Calculated properties

Ni4Co3FeB4 (space group No. 38) / PET-OMat-S (machine-learned potential) / Voigt–Reuss–Hill shear modulus 110.2 GPa / Hill-averaged Young's modulus 288.9 GPa / maximum phonon frequency at Γ (simulation cell) 542.0 1/cm / formation energy referenced to the Fmmm phases of FeNiB and CoNiB -1.949 meV per atom / Poisson's ratio νH in the Hill approximation 0.310 / speed of sound (longitudinal, polycrystalline) 7.024 km s⁻¹
fcc Au / CHGNet 0.3.0 (machine-learned potential) / Voigt–Reuss–Hill shear modulus 7.73 GPa / Hill-averaged Young's modulus 22.63 GPa / c11 115.3 GPa / c12 103.4 GPa / c44 9.19 GPa / Poisson's ratio νH in the Hill approximation 0.465; vs measured: shear modulus = 27 GPa, Young's modulus = 78 GPa (293 K), C11 = 186 GPa (fcc, single crystal, 298 K), C12 = 163.8 GPa (fcc, single crystal, 298 K, adiabatic), C44 = 42 GPa (cubic, single crystal, 296.5 K), Poisson's ratio = 0.42
Al3Ga2P2As3 (space group No. 8) / GFN1-xTB (tight binding) / Voigt–Reuss–Hill shear modulus 33.14 GPa / Hill-averaged Young's modulus 85.08 GPa
InCa2N (space group No. 63) / PBEsol (remark: doubtful: differences from other cells or methods may come from unequal k-meshes, smearings or other settings) / Voigt–Reuss–Hill shear modulus 33.99 GPa / Hill-averaged Young's modulus 82.70 GPa / Poisson's ratio νH in the Hill approximation 0.217 / speed of sound (longitudinal, polycrystalline) 4.805 km s⁻¹ / shear sound speed (polycrystalline) 2.890 km s⁻¹ / Debye temperature from elastic constants 343.2 K
L12 PtAu3 (space group Pm-3m) / EAM (force field) / Voigt–Reuss–Hill shear modulus 9.75 GPa / Hill-averaged Young's modulus 28.58 GPa / ΔH_mix from the Fm-3m end members Pt and Au 24.44 meV per atom / Poisson's ratio νH in the Hill approximation 0.466 / speed of sound (longitudinal, polycrystalline) 2.855 km s⁻¹ / shear sound speed (polycrystalline) 0.718 km s⁻¹
zincblende CdS / CHGNet 0.3.0+D3(BJ) (machine-learned potential) / Voigt–Reuss–Hill shear modulus 19.93 GPa / Hill-averaged Young's modulus 53.81 GPa / c11 80.47 GPa / c12 49.48 GPa / c44 23.58 GPa / Poisson's ratio νH in the Hill approximation 0.350; vs measured: CdS (P63mc): Young's modulus = 45 GPa; CdS (hexagonal, P63mc): shear modulus = 15 GPa (293 K, polycrystal average from single-crystal data), Poisson's ratio = 0.38 (polycrystal, 293 K)
NbScB2 (space group No. 31) / PET-MAD-S 1.6 (machine-learned potential) / Voigt–Reuss–Hill shear modulus 146.5 GPa / Hill-averaged Young's modulus 339.1 GPa
InGa2Al2As5 (space group R3m) / PET-MAD-S 1.6+D3(BJ) (machine-learned potential) / Voigt–Reuss–Hill shear modulus 36.50 GPa / Hill-averaged Young's modulus 92.34 GPa / c11 120.3 GPa / c12 40.58 GPa / c13 33.36 GPa / c33 133.8 GPa
CdO (space group Fm-3m) / PBE / Voigt–Reuss–Hill shear modulus 44.42 GPa / Hill-averaged Young's modulus 119.3 GPa / c11 180.4 GPa / c12 99.66 GPa / c44 47.35 GPa / Poisson's ratio νH in the Hill approximation 0.343
AgAl5 (space group C2/m) / MACE-MPA-0 (machine-learned potential) / Voigt–Reuss–Hill shear modulus 21.79 GPa / Hill-averaged Young's modulus 60.08 GPa / Poisson's ratio νH in the Hill approximation 0.379 / speed of sound (longitudinal, polycrystalline) 5.248 km s⁻¹ / shear sound speed (polycrystalline) 2.320 km s⁻¹ / Debye temperature from elastic constants 305.6 K
IrCoSi2 (space group P21) / PBE (remark: doubtful) / Voigt–Reuss–Hill shear modulus 83.85 GPa / Hill-averaged Young's modulus 225.1 GPa / Poisson's ratio νH in the Hill approximation 0.342 / speed of sound (longitudinal, polycrystalline) 5.807 km s⁻¹ / shear sound speed (polycrystalline) 2.845 km s⁻¹ / Debye temperature from elastic constants 412.0 K
TaW (space group Pm-3m) / PET-MAD-S 1.6 (machine-learned potential) / Voigt–Reuss–Hill shear modulus 57.65 GPa / Hill-averaged Young's modulus 156.8 GPa / ΔH_mix from the Im-3m end members Ta and W -81.31 meV per atom / Poisson's ratio νH in the Hill approximation 0.360 / speed of sound (longitudinal, polycrystalline) 3.828 km s⁻¹ / shear sound speed (polycrystalline) 1.791 km s⁻¹